Computed values

formula & space group & case & theory & result & measured \\
\hline
antiferrodistortive strontium titanate & - & - & DFT-PBE & cell length a 5.564 Å; length of lattice vector c 7.900 Å; theoretical density 4.984 g/cc; average nearest-neighbor distance 2.115 Å; minimum first-shell distance around Sr 2.677 Å; maximum distance from Sr to its first-shell neighbors 2.902 Å & a = 5.511, c = 7.796 Å (diffraction); SrTiO3 (isometric, Pm-3m): density 5.13 g/cm³ (single crystal) \\
W$_{3}$Mo$_{2}$ & Fmmm & - & DFT-PBEsol & cell length a 3.146 Å; b 4.449 Å; length of lattice vector c 22.27 Å; theoretical density 15.84 g/cc; average nearest-neighbor distance 2.720 Å; minimum first-shell distance around W 2.723 Å & - \\
MgCd2Te3 & P3m1 & -1% biaxial strain in the (0001) plane & DFT-PBEsol & cell length a 4.538 Å; length of lattice vector c 11.29 Å; theoretical density 5.213 g/cc; average nearest-neighbor distance 2.789 Å; minimum first-shell distance around Te 2.776 Å; maximum distance from Te to its first-shell neighbors 2.810 Å & - \\
Mg$_{2}$ZnO$_{3}$ & I4/mmm & under biaxial strain of +1.5% in the (001) plane & DFT-PBEsol & cell length a 3.041 Å; length of lattice vector c 12.53 Å; theoretical density 4.641 g/cc; average nearest-neighbor distance 2.083 Å; minimum first-shell distance around Mg 2.072 Å; maximum distance from Mg to its first-shell neighbors 2.151 Å & - \\
Y$_{3}$InN$_{4}$ & R-3m & P = 20 GPa & DFT-PBEsol & cell length a 3.319 Å; length of lattice vector c 31.66 Å; theoretical density 7.217 g/cc; average nearest-neighbor distance 2.319 Å; average nearest-neighbor distance at the 6-coordinate Y site 2.337 Å & - \\
zinc-blende ZnS & F-43m & - & DFT-r2SCAN & cell length a 5.390 Å; theoretical density 4.133 g/cc; average nearest-neighbor distance 2.334 Å & a = 5.409 Å (cubic), density 4.08 g/cm³ (zincblende, theoretical (fully dense)) \\
Sr4ZrTi3O12 & Pmmm & at 6 GPa & DFT-PBEsol & cell length a 3.934 Å; b 5.526 Å; length of lattice vector c 11.06 Å; theoretical density 5.368 g/cc; average nearest-neighbor distance 2.083 Å; minimum first-shell distance around Ti 1.907 Å & - \\
Sn$_{5}$Ge$_{7}$ & C2 & - & DFT-r2SCAN & cell length a 8.897 Å; b 8.964 Å; length of lattice vector c 7.541 Å; theoretical density 6.085 g/cc; average nearest-neighbor distance 2.587 Å; β (conventional cell) 90.34 ° & - \\
CaMn$_{2}$Sb$_{2}$ & P-3m1 & under biaxial strain of -1.6% in the (0001) plane & DFT-PBEsol & cell length a 4.286 Å; length of lattice vector c 7.478 Å; theoretical density 5.492 g/cc; average nearest-neighbor distance 2.697 Å; minimum first-shell distance around Sb 2.586 Å; maximum distance from Sb to its first-shell neighbors 2.679 Å & unstrained CaMn2Sb2 (P-3m1): a = 4.52, c = 7.456 Å (single crystal, 120 K, single-crystal XRD) \\
BaCaTi$_{2}$O$_{6}$ & P4mm & under biaxial strain of -3% in the (001) plane & DFT-PBE & cell length a 3.774 Å; length of lattice vector c 9.454 Å; theoretical density 4.551 g/cc; average nearest-neighbor distance 2.000 Å; minimum first-shell distance around Ba 2.695 Å; maximum distance from Ba to its first-shell neighbors 2.806 Å & - \\
NaLiTi2O4 & C2/m & - & DFT-PBEsol & cell length a 10.60 Å; b 2.921 Å; length of lattice vector c 5.073 Å; theoretical density 4.056 g/cc; average nearest-neighbor distance 2.078 Å; β (conventional cell) 98.71 ° & - \\
RuCoPtAg & Pmmm & - & DFT-PBEsol & cell length a 3.732 Å; b 3.835 Å; length of lattice vector c 3.924 Å; theoretical density 13.69 g/cc; average nearest-neighbor distance 2.676 Å; minimum first-shell distance around Ru 2.676 Å & - \\